HfO8SiTi2 [Cmm2]
functional: MACE-MPA-0 (machine-learned potential)
volume per atom: 10.4 Å^3/atom

Ba2CuZn [R3m]
functional: PBEsol
volume per atom: 35.4 Å^3/atom

Ag2CoSc3 [Cmmm]
functional: PBEsol
volume per atom: 17.7 Å^3/atom

Na4MgZnCl4Br4 [Immm]
functional: PET-OMat-S (machine-learned potential)
volume per atom: 26.7 Å^3/atom

ordered Sn0.25Si0.75Se2 [C2]
functional: r²SCAN
volume per atom: 28.1 Å^3/atom

Ca2GeO6Si [Fm-3m]
functional: r²SCAN
volume per atom: 9.7 Å^3/atom

CoFe5Hf4Mn2 [C2/m]
functional: MACE-MPA-0 (machine-learned potential)
volume per atom: 14.2 Å^3/atom

Al4CuIr2 [P4/mmm]
functional: PET-OMat-S (machine-learned potential)
volume per atom: 15.2 Å^3/atom

AlP [P42/mnm]
functional: PBEsol
volume per atom: 21.4 Å^3/atom

BaSrZn2O4 [Amm2]
functional: PBEsol
volume per atom: 14.4 Å^3/atom

IrNdSi3 [I4mm]
functional: PBEsol
volume per atom: 17.2 Å^3/atom

PbSe4Zn3 [Pm-3m]
functional: PBEsol
volume per atom: 21.0 Å^3/atom

AlAu6La2 [P-3m1]
functional: r²SCAN
volume per atom: 21.7 Å^3/atom

CoMnNiPd [C2/m]
functional: PET-OMat-S (machine-learned potential)
volume per atom: 12.7 Å^3/atom

HgLi2Se4Si [I-42m]
functional: r²SCAN
volume per atom: 24.0 Å^3/atom

K2LaN4Re [I-4]
functional: PBEsol
volume per atom: 19.9 Å^3/atom

MnNi5 [Cmmm]
functional: PBEsol
volume per atom: 10.7 Å^3/atom

rutile O2W [P42/mnm]
functional: r²SCAN
volume per atom: 11.1 Å^3/atom
expt.: O2W (P21/c): volume = 11.09 Å³/atom (diffraction)

BaCu2PbTe4 [Imma]
functional: r²SCAN
volume per atom: 30.3 Å^3/atom

Ni4Pd3PtSn8 [I4mm]
functional: PBEsol
volume per atom: 17.6 Å^3/atom

Sn5Si4Ge [Cm]
functional: r²SCAN
volume per atom: 27.3 Å^3/atom

PtPd3Au2 [P4/mmm]
functional: PBEsol
volume per atom: 15.4 Å^3/atom

Cl6Fr2Ta [Fm-3m]
functional: r²SCAN+SOC
volume per atom: 32.7 Å^3/atom

USOCl2 [R3m]
functional: MACE-MPA-0+D3(BJ) (machine-learned potential)
volume per atom: 24.0 Å^3/atom